With PET-MAD-S 1.6+D3(BJ) (machine-learned potential), we obtain for Nb1 P1 in I41md, #109 (biaxial ε∥ = -1.5%, (100) plane) a strain energy of 6.471 meV atom⁻¹ and an average of the two in-plane principal stresses (tension taken as positive) of -4.484 GPa. Calculations on TiCoCuAl in P4mm (+1% uniaxial strain along [100]) with DFT-PBEsol yield a density of states within about 0.2 eV of the Fermi energy of 0.712 states/eV per atom, an average electron speed at the Fermi level of 3.004 10⁵ m/s, a strain energy of 0.672 meV atom⁻¹ and a stress along the uniaxial loading direction (positive for tension) of 1.507 GPa. With DFT-PBE, we obtain for ordered InP0.25As0.75 in I-42m, #121 a bulk modulus of 51 GPa. With DFT-PBE, we obtain for S4 Sn1 Ti1 in Imma, #74 (+0.5% uniaxial strain parallel to [001]) an a of 6.973 angstrom, a b-axis length of 7.421 angstrom, a c-axis lattice parameter of 10.44 angstrom, a density of 3.626 g/cm3, a ⟨dNN⟩ of 2.482 angstrom and a min. Sn–1NN distance of 2.571 angstrom. With DFT-r2SCAN, we obtain for Heusler FeCo2In in Fm-3m, #225 (6 GPa) a magnetization M of 1.34 μ_B/atom. Calculations on Bi1 In1 Pd4 Y4 in P4/m, #83 (with the lattice vectors of Y4Pd4AlBi) with LAK yield a theoretical band-gap energy of 0.00 eV. With DFT-PBEsol, we obtain for Cu2 S3 Sn1 in Cm, #8 (ordered variant in Cm) a ΔEf of -0.31 eV/atom. In experiments on Cu2 S3 Sn1 (Cc), the formation enthalpy is -264 kJ/mol (from its formation enthalpy from sulphides). Calculations on N3 Nb2 Zr1 in P-3m1, #164 with DFT-PBEsol yield a V/N of 10.9 Å3/atom. With DFT-PBEsol, we obtain for Hf1 O2 in P42/nmc, #137 a static k value of 61.5. When Hf1 O2 (phase not stated) is measured, the static permittivity is 24. With PET-OMat-S (machine-learned potential), we obtain for Hg6 S3 Se1 Te2 in P3m1, #156 a V/N of 30.9 Å3/atom. With DFT-PBEsol, we obtain for CaMg2As2 in P-3m1 (remark: without LO-TO splitting) an ω_max(Γ) of 278 cm^-1. With PET-OMat-S (machine-learned potential), we obtain for Al1 Ga2 N3 in Imm2, #44 a V/N of 11.4 Å3/atom. Calculations on Hf1 Se1 Te1 in C2/m, #12 (-1.5% uniaxial strain parallel to [010]) with r2SCAN+rVV10 yield a DOS at the Fermi level of 0.099 states/eV per atom. With DFT-PBEsol, we obtain for Hf1 O4 Sn1 in R-3m, #166 a hole effective mass (harmonic mean over directions) of 1.106 m0. With DFT-r2SCAN, we obtain for Cd1 Se3 Te4 Zn6 in R3m, #160 (+3% biaxial strain parallel to (0001), zero out-of-plane strain) a theoretical band-gap energy of 0.59 eV. With EAM (force field), we obtain for Co1 Cu4 in P-1, #2 a V/N of 11.7 Å3/atom.